DFT results

- Rb₂PtCl₆ [Fm-3m, cubic]: DFT (r2SCAN) clamped-ion permittivity ε∞ computed with the r2SCAN functional 3.26
- Ca₃CoRhO₆ [C2/c, monoclinic]: r2SCAN+U theoretical minimum direct band gap 0.37 eV
- ScNbN₂ [P6₃/mmc, hexagonal]: DFT (r2SCAN) density 6.38 g/cm³, formation energy with respect to competing phases -107 meV/atom, cohesive energy per atom 6.88 eV/atom
- RbLuTe₂ [P6₃/mmc, hexagonal]: hybrid DFT (HSE06) theoretical minimum direct band gap 2.52 eV
- Nb2CrB6 [P6/mmm], double counting: fixed, kelvin: 600: PBEsol+DMFT at 600 K with a fixed double counting, paramagnetic band gap of the paramagnetic state from DMFT 0.0 eV, DMFT local moment m_loc on long timescales 1.7 Bohr magnetons, equal-time local moment from DMFT 2.47 Bohr magnetons
- EuGaGe [P6₃/mmc, hexagonal]: DFT (r2SCAN) theoretical band gap 0.00 eV
- lacunar spinel GaV₄S₈ [F-43m, cubic]: DFT (r2SCAN) spin polarization ratio at the Fermi energy (absolute value) 100 %, lowest energy among non-FM spin configurations, referenced to FM 13 meV per magnetic atom
- CsAg(NO3)2 [C2/m]: r2SCAN+rVV10 volume 14.9 Å3/atom
- Ta₂WReB₆ [Amm2, orthorhombic]: DFT-PBE volume 9.7 Å3/atom
- RbMnO2 [I-42d]: r2SCAN+rVV10 volume 16.1 Å3/atom
- Ba₃InO₃N [Pmn2₁, orthorhombic]: r2SCAN+rVV10 theoretical band gap 1.38 eV
- CrB-type YbSi [Cmcm]: the free ion's multiplets free-ion μ_eff of the f ion at 300 K 4.5 Bohr magnetons
- KNiSn3 [Pm-3m]: DFT (r2SCAN) net spin moment 0.00 μ_B/atom
- BaSrFe₄O₈ [P-31m, trigonal]: DFT (r2SCAN) theoretical minimum direct band gap 2.78 eV
- 2H-Ge: DFT (r2SCAN) volume 22.8 Å3/atom; vs experiment: Ge (Fd-3m): volume = 22.64 Å³/atom (298 K, diffraction)
- K₂SiP₂ [Ibam, orthorhombic]: DFT (r2SCAN) density 2.06 g/cm³, cohesive energy per atom 3.24 eV/atom
- Lu₂MnSe₄ [Fd-3m, cubic]: r2SCAN+rVV10 density 6.55 g/cm³, formation energy with respect to competing phases 9 meV/atom, cohesive energy per atom 5.10 eV/atom
- Eu2TeI2 [P-3m1]: r2SCAN+rVV10 theoretical minimum direct band gap 0.37 eV
- Sr₂HgSn [Fm-3m, cubic]: hybrid DFT (HSE06) theoretical band gap 0.50 eV
- UAu₂Bi₂ [P-3m1, trigonal]: DFT (r2SCAN) (remark: the magnetic order is undecided) net spin moment 0.61 μ_B/atom
- Tl₂BrCl [R-3m, rhombohedral]: DFT (r2SCAN) clamped-ion permittivity ε∞ computed with the r2SCAN functional 4.47
- NaMnGa2As [P4/nmm]: DFT-PBE E_form -0.21 eV/atom
- La₃SmAl₂ [Pmc2₁, orthorhombic]: DFT (r2SCAN) (remark: 4f moments left out) net spin moment 0.00 μ_B/atom
- VOF₂ [P4/nmm, tetragonal]: r2SCAN+rVV10 maximum on-site magnetic moment 0.72 Bohr magnetons, Js 0.00 T, lowest energy among non-FM spin configurations, referenced to FM -35 meV per magnetic atom
- Co₄O₅ [P-1, triclinic]: r2SCAN+U+rVV10 theoretical minimum direct band gap 0.88 eV
- TiTaNb [I4mm, tetragonal]: DFT (r2SCAN) theoretical band gap 0.00 eV
- CsB₂F₇ [Cm, monoclinic]: hybrid DFT (HSE06) E_form -3.10 eV/atom
- AgHg₂O₂F [C2/m, monoclinic]: r2SCAN+rVV10 E_form -0.59 eV/atom
- GdPtP [P-6m2]: DFT-PBEsol f-electron excitation energy to the unoccupied bands in the Hubbard-I approximation 7.9 eV
- Ti₃Pt₃Sn₂Si [P3m1, trigonal]: DFT (r2SCAN) theoretical band gap 0.95 eV
- Cs₂HgPdF₆ [Fm-3m, cubic], bands: r2scan: DFT (r2SCAN) frontier d-band width W 1.38 eV, largest transfer integral within the frontier d-band manifold 0.134 eV, spread of the on-site energies of the frontier d orbitals 0.00 eV
- VO₂ [Pbcn, orthorhombic]: DFT (r2SCAN) maximum on-site magnetic moment 0.87 Bohr magnetons, Js 0.40 T, spin polarization ratio at the Fermi energy (absolute value) 100 %, lowest energy among non-FM spin configurations, referenced to FM 24 meV per magnetic atom